Computed values

crystal; space group; system; experiment; functional; remark; result
BaOsF6 (11-20); No. 166; 3.8 Å thick; -; HISS; -; calculated energy gap 3.41 eV
RaPdO2; No. 63; phosphorus-on-oxygen substitution, 1 of 16 replaced; -; r2SCAN meta-GGA; -; "total spin magnetic moment of the cell 1 Bohr magnetons; largest on-site spin moment 0.360 Bohr magnetons"
Ag3BiTe4; Pmn21; -; -; r2SCAN meta-GGA; -; calculated energy gap 0.00 eV
Li2MnTeO6 (100); No. 5; 7.1 Å thick; -; HISS; -; VBM depth below vacuum 8.98 eV
ordered GaAs0.4Sb0.6 (100); No. 119; 8.4 Å thick; -; r²SCAN+rVV10; -; surface energy γ 0.70 J m⁻²
RbK3Au2P2; Pm; Cs substituting for K (site 2 of 3), 1 in 12; -; r2SCAN meta-GGA; -; "length of lattice vector a 6.155 Å; b-axis lattice constant 6.294 Å; c-axis length 6.328 Å; average bond length at the dopant site (15 nearest neighbors) 3.751 Å; atomic volume change ΔΩ/Ω0 1.646 %"
ZrTa7C4; No. 156; -; -; HSE06 hybrid DFT; -; density of states N(E) averaged over approximately EF ± 0.4 eV 0.228 states/eV per atom
Sc7Rh2Se2; No. 44; -; -; r²SCAN+SOC; doubtful: it includes the strain energy of another functional's geometry; formation enthalpy -1.11 eV per atom
Sr2InReO6; No. 14; -; -; DFT (PBEsol); -; "polycrystalline longitudinal sound velocity 5.734 km s⁻¹; transverse acoustic velocity vT in polycrystalline form 2.916 km s⁻¹; Debye temperature derived from elastic moduli 413.2 K"
phi-AgIn2; No. 140; copper-on-silver substitution, 1 of 8 replaced; -; r²SCAN+D3(BJ); -; substitution energy 0.14 eV
RhCo7; No. 187; aluminum-on-cobalt substitution (site 1 of 3), 1 of 21 replaced; -; PBEsol+DMFT; -; "max. long-lived d moment (PM state) 0.787 Bohr magnetons; highest instantaneous on-site magnetic moment of the d electrons 1.618 Bohr magnetons"
strontium mononitride (SrN); No. 12; -; a = 13.46, b = 3.81, c = 6.723 Å (diffraction, on the paper's own axes); r2SCAN meta-GGA; -; "length of lattice vector a 13.58 Å; b-axis lattice constant 3.768 Å; c-axis length 6.730 Å; ρ_calc 3.933 g/cm^3; mean NN distance 2.229 Å; cell angle beta (conventional cell) 94.82 degrees"
radium fluoride (RaF2); No. 225; (110)-oriented surface, 11.2 Å thick; -; HSEsol; -; electron affinity (EA) 0.70 eV
TaCoNiSi3; No. 160; -; -; HISS+SOC; -; density of states N(E) averaged over approximately EF ± 0.4 eV 0.140 states/eV per atom
Cu2FeAlO4 (11-20); No. 164; 7.0 Å thick; -; DFT (PBEsol); doubtful; work function φ 4.29 eV
Be12Nb; No. 139; neutral beryllium-on-niobium antisite defect, periodic cell with 52 atoms; -; DFT (PBEsol); -; density of states N(E) averaged over approximately EF ± 0.4 eV 0.179 states/eV per atom